CsNbTe₃ (space group P6₃/mmc); r2SCAN+rVV10; atomic volume: 36 Å3/atom
Hf8HgZn2C6Bi (space group P21/m); DFT (r2SCAN); atomic volume: 15 Å3/atom
O₂Sn (space group Pbcn); DFT (r2SCAN); atomic volume: 12 Å3/atom [experiment: O2Sn (P42/mnm): volume = 11.92 Å³/atom (diffraction)]
Sr2Ru2O7 (space group Fd-3m); DFT (r2SCAN); atomic volume: 13 Å3/atom
ilmenite-type MgO₃Ti; DFT (r2SCAN); atomic volume: 10 Å3/atom [experiment: volume = 10.25 Å³/atom (diffraction)]
IrO2 (space group P-3m1); DFT (r2SCAN); atomic volume: 12 Å3/atom [experiment: IrO2 (P42/mnm): volume = 10.68 Å³/atom (diffraction)]
Bi₂In₄S₉ (space group P2₁/m); HSE06+D3; atomic volume: 22 Å3/atom [experiment: volume = 23.40 Å³/atom (diffraction)]
Ba4Te3 (space group R-3m); r2SCAN+rVV10; atomic volume: 48 Å3/atom
BaMnO₂ (space group P3₁21); r2SCAN+U; atomic volume: 18 Å3/atom
Be₁₇O₂₉Sr₁₂ (space group F-43m); DFT (r2SCAN); atomic volume: 13 Å3/atom
F₃H₂NZn₂ (space group P222₁); HSEsol; atomic volume: 13 Å3/atom
CuHgTa₄W₄ (space group C2/m); DFT (r2SCAN); atomic volume: 17 Å3/atom
C₄Nb₃Ta (space group Cmmm); DFT (r2SCAN); atomic volume: 11 Å3/atom
CaSnSr (space group Pnma); DFT (r2SCAN); atomic volume: 35 Å3/atom [experiment: volume = 35.12 Å³/atom (diffraction)]
Ti4GaC3Sb (space group R3m); DFT (r2SCAN); atomic volume: 13 Å3/atom
GaO (space group Pbca); DFT (r2SCAN); atomic volume: 14 Å3/atom
H₁₇Mn₄O₂₃P₉ (space group P1); r2SCAN+U+rVV10; atomic volume: 12 Å3/atom
CsBO2 (space group P41212); r2SCAN+rVV10; atomic volume: 18 Å3/atom [experiment: CsBO2 (R-3c): volume = 18.71 Å³/atom (diffraction)]
CuKRh₂Se₄ (space group R3m); r2SCAN+rVV10; atomic volume: 21 Å3/atom
Ba₂InLiTe₃ (space group Cmce); DFT (r2SCAN); atomic volume: 37 Å3/atom
Cr₃GaW₂ (space group P-3m1); revTPSS; atomic volume: 13 Å3/atom
Ag3Sb (space group P63/mmc); DFT (r2SCAN); atomic volume: 19 Å3/atom [experiment: Ag3Sb (Pmm2): volume = 18.69 Å³/atom (diffraction)]
NiP (space group Cmc2₁); DFT (r2SCAN); atomic volume: 12 Å3/atom [experiment: NiP (Pbca): volume = 12.72 Å³/atom (diffraction)]
Fe₂Ga (space group P-3m1); DFT (r2SCAN); atomic volume: 12 Å3/atom
Ag₇Al₆Te₃₂Tl₃Zn₁₆ (space group Cm), no spin; HSEsol; atomic volume: 30 Å3/atom
AlNb2N3 (space group P63/mmc); DFT (r2SCAN); atomic volume: 10 Å3/atom
AlO₃Sc (space group R3c); HSEsol; atomic volume: 10 Å3/atom [experiment: AlO3Sc (Pnma): volume = 9.30 Å³/atom (diffraction)]
AlPd₃₉Sc₇SiSn₈ (space group Imm2); DFT (r2SCAN); atomic volume: 17 Å3/atom
Mg₁₅Y (space group P3m1); DFT (r2SCAN); atomic volume: 23 Å3/atom
GaPtSe (space group P2₁3); r2SCAN+rVV10; atomic volume: 19 Å3/atom
cinnabar-type HgSe; HSE06+D3; atomic volume: 25 Å3/atom [experiment: HgSe (F-43m): volume = 28.15 Å³/atom (diffraction)]
Cu₂Se₂Te (space group C2); r2SCAN+rVV10; atomic volume: 21 Å3/atom